Calculated properties

* tetragonal HfGeSi4N8 (space group I-4), neutral silicon monovacancy, 28-atom cell: GGA-PBE theoretical widest band gap in the vicinity of the Fermi level 1.647 eV, theoretical E_LUMO − E_HOMO 0.000 eV
* (10-10)-oriented trigonal HfZr2S6 surface (space group P-3m1), 8.1 Å film: HSE theoretical E_g 2.03 eV
* Sc4SbAs3Se8Te4 (space group R3m): r2SCAN+D3(BJ) V/N 25.4 Å3/atom
* W3GeSi5 (space group Fmm2), (010) surface, 6.9 Å film: GGA-PBE work function φ 4.34 eV
* TiGeSi (space group Fdd2): GGA-PBE density of states within about 0.2 eV of the Fermi energy 0.372 states/eV per atom
* orthorhombic SrTiSi2 (space group Pmc21), neutral silicon monovacancy (4-fold site), 32-atom cell: GGA-PBEsol average outward displacement of the defect's nearest neighbors -0.072 Å, greatest distance moved by any host atom 0.108 Å
* (11-20)-oriented hexagonal ordered Ta0.5Nb0.5C surface (space group P-6m2), 4.5 Å film: LDA density of states within about 0.2 eV of the Fermi energy 0.607 states/eV per atom
* sudovikovite (platinum diselenide): rVV10 density of states within about 0.2 eV of the Fermi energy 0.235 states/eV per atom
* willemite-II Si3N4 (space group I-43d), Ga substituting for Si, 1 in 12: GGA-PBE maximum atom-resolved spin moment 0.072 μ_B
* LaYO3 (space group P3m1), Zr substituting for Y, 1 in 6: GGA-PBEsol lattice parameter along the a axis 3.772 Å, cell length c 5.901 Å, average distance from the dopant site to its 4 nearest neighbors 2.051 Å, lattice volume change on a per-atom basis -0.793 %
* monoclinic MoAg (space group P21/m): GGA-PBEsol lattice parameter along the a axis 2.692 Å, b lattice parameter 4.101 Å, cell length c 5.812 Å, density ρ 10.58 g/cm^3, average nearest-neighbour interatomic distance 2.629 Å, angle between the a and c axes of the conventional cell 94.54 °
* cubic InMo (space group Pm-3m): GGA-PBE density of states within about 0.4 eV of the Fermi energy 1.194 states/eV per atom, VRH shear modulus G 43.89 GPa, polycrystalline Young's modulus (Hill) 119.7 GPa, ΔE_mix vs. Im-3m Mo and Im-3m In 599.4 meV atom⁻¹
* MoWO6 (space group P4mm): GGA-PBE V/N 14.4 Å3/atom
* (11-20)-oriented rhombohedral ScAlAs2 surface (space group R-3m), 5.7 Å film: GGA-PBEsol density of states within about 0.2 eV of the Fermi energy 0.514 states/eV per atom
* tetragonal ferrous selenide (space group P4/nmm), freestanding sheet, 3 layers: LDA (remark: doubtful) density of states within about 0.2 eV of the Fermi energy 0.722 states/eV per atom
* beta-gallia (space group C2/m): LDA (remark: doubtful: it includes the strain energy of another functional's geometry) formation energy -2.13 eV per atom [experimental value: formation enthalpy -2.2576 eV/atom (monoclinic, 298 K)]
* SnSiO4 (space group C2221), (110) surface, 10.2 Å film: SevenNet-0 (machine-learned potential) specific surface energy 0.46 J/m2
* (110)-oriented cubic Sc2ZnAl surface (space group Fm-3m), 9.4 Å film: BLYP (remark: doubtful) density of states within about 0.2 eV of the Fermi energy 0.916 states/eV per atom
* (001)-oriented monoclinic MnFe2CoNi2 surface (space group P2/m), 6.1 Å film: LDA (VWN) (remark: doubtful) near-E_F spin polarization -29.87 %
* NbP (space group P-6m2), (11-20) surface, 6.6 Å film: PBEsol+SOC work function φ 4.14 eV
* (100)-oriented monoclinic ordered W0.5Mo0.5Si2 surface (space group C2/m), 15.7 Å film: GGA-PBE work function φ 4.48 eV
* orthorhombic Au2In4Ag3Sn (space group Amm2): GGA-PBEsol (remark: doubtful) density of states within about 0.4 eV of the Fermi energy 0.367 states/eV per atom
* (11-20)-oriented trigonal ordered In0.5Ga0.5P surface (space group P3m1), 8.0 Å film: HSE theoretical minimum direct band gap 2.537 eV [experimental value: bulk In0.5Ga0.5P (alloy, F-43m): band gap 1.9 eV (295 K)]
* TaW2N3 (space group P31c): GGA-PBE density of states within about 0.4 eV of the Fermi energy 0.453 states/eV per atom
* (100)-oriented tetragonal YRu2Si2 surface (space group I4/mmm), 4.1 Å film: r²SCAN density of states within about 0.2 eV of the Fermi energy 0.921 states/eV per atom
* β-quartz-type beryllium fluoride: r²SCAN lattice parameter along the a axis 4.864 Å, cell length c 5.335 Å, density ρ 2.143 g/cm^3, average nearest-neighbour interatomic distance 1.545 Å, average distance d_avg from Be to the 4 nearest atoms 1.545 Å [experimental value: a = 4.9, c = 5.38 Å (diffraction); BeF2 (amorphous): density 1.986 g/cm³ (298 K)]
* orthorhombic CoZn4O5 (space group Immm): LAK theoretical E_g 0.00 eV [experimental value: Zn0.8Co0.2O (alloy, wurtzite, P63mc): band gap 3.17 eV (nanostructure, UV-Vis absorption)]
* CdCl2-type cadmium(II) bromide, neutral oxygen interstitial, 36-atom cell: PBE+D3(BJ) greatest distance moved by any host atom 0.787 Å
* orthorhombic LaPt2Si2 (space group Cmme), indium substituting for silicon (5-fold site), 1 in 12: rev-vdW-DF2 density of states within about 0.4 eV of the Fermi energy 0.462 states/eV per atom
* (010)-oriented orthorhombic ordered CdS0.5Se0.5 surface (space group Pmc21), 14.6 Å film: GGA-PBEsol specific surface energy 0.32 J/m2
* (100)-oriented rutile vanadium dioxide surface, 9.1 Å film: MACE-MPA-0 (machine-learned potential) specific surface energy 0.78 J/m2
* 1T-hafnium disulphide (space group P-3m1), freestanding sheet, 1 layer: optB86b-vdW hole effective mass (harmonic mean over directions) 0.252 m0